In the lab, Pb2SnSe3 (alloy, Fm-3m) shows a band gap of 0.1 eV (film, doped, 2 K, infrared Landau-level magneto-spectroscopy). At the PBE level, trigonal Pb2SnSe3 (P-3m1, #164) (remark: doubtful: the gap is so narrow that the bands may be crossed or inverted) shows a computed smallest direct gap of 0.113 eV.

According to PBEsol, cubic perovskite silver tantalate has a computed smallest direct gap of 2.157 eV.